Within DFT (LDA), m-hafnium(IV) oxide ((010) biaxial strain, ε = -1%) is found to have a theoretical band gap E_g of 3.91 eV. Experimentally, unstrained HfO2 (monoclinic, P21/c) has a band gap of 5.8 eV.
Within DFT (r2SCAN), B₃N₂P (#44) is found to have an electron band mass of 0.33 m0.
zinc-blende GaAs (F-43m) was studied in DFT (PBEsol), where its volume per atom equals 22.7 Å³ per atom. When it is measured, the volume is 22.59 Å³/atom (diffraction).
A two-dimensional (2D) nanosheet of PtZrS₂Se₂ was studied in DFT (PBEsol) (remark: without LO-TO splitting), where its top zone-centre optical mode equals 378 cm⁻¹.
Within DFT (PBEsol), In2Ga3AlAs6 (Cm) (+2% uniaxial strain along [100]) (remark: doubtful: the gap is so narrow that the bands may be crossed or inverted) is found to have a theoretical smallest valence-to-conduction band gap at the same k-point of 0.042 eV.
Within PW91, VGaTe₄ (#10) ([001] axis strained uniaxially by -1.5%) is found to have a net magnetic moment μ of 0.00 Bohr magnetons per atom.
gallium iron oxide (#155) was studied in DFT (PBEsol), where its G_VRH equals 77.18 GPa, its Hill-averaged Young's modulus equals 205.5 GPa and its maximum spin magnetic moment on a single atom equals 3.417 Bohr magnetons. Measurements on FeGaO3 (Pna21) find an ordered moment of 3.9 μB (for Fe, Fe1 site).
SnHfO₄ (#166) (with the lattice vectors of HfTiO₄) was studied in DFT (PBEsol), where its average nearest-neighbour interatomic distance equals 2.110 Å and its average of the 8 shortest interatomic distances from the Sn site equals 2.125 Å.
Al₅P₄As (#82) was studied in DFT (PBEsol), where its B_0 equals 84 GPa.
Sn₃ZnO₄ (#99) was studied in DFT (LDA), where its theoretical band gap E_g equals 1.18 eV.
MgI2 (R-3m) (-2.4% biaxial strain in the (0001) plane, other dimensions held) was studied in PBE+D3(BJ) (remark: without LO-TO splitting), where its top zone-centre optical mode equals 283 cm⁻¹.
Sn₃SiO₈ (#148) ([112̄0] axis strained uniaxially by +1%) was studied in vdW-DF-cx, where its electron band mass equals 0.13 m0.
Cu₇InO₄ (#12) was studied in DFT (PBEsol), where its volume per atom equals 13.9 Å³ per atom.
chromous iodide (#4) ([100] axis strained uniaxially by -1%) was studied in SevenNet-l3i5+D3(BJ) (machine-learned potential), where its ΔE vs. the undeformed cell equals 0.351 meV atom⁻¹ and its uniaxial stress (tension positive) equals -0.383 GPa.
Within WC, lutetium orthoaluminate (#148) (with the lattice vectors of ScAlO₃) is found to have a theoretical smallest valence-to-conduction band gap at the same k-point of 4.848 eV.
Al₂Ga₂PAs₃ (#115) ((001) biaxial strain, ε = -1%) was studied in HSE06@PBE, where its theoretical smallest valence-to-conduction band gap at the same k-point equals 1.962 eV.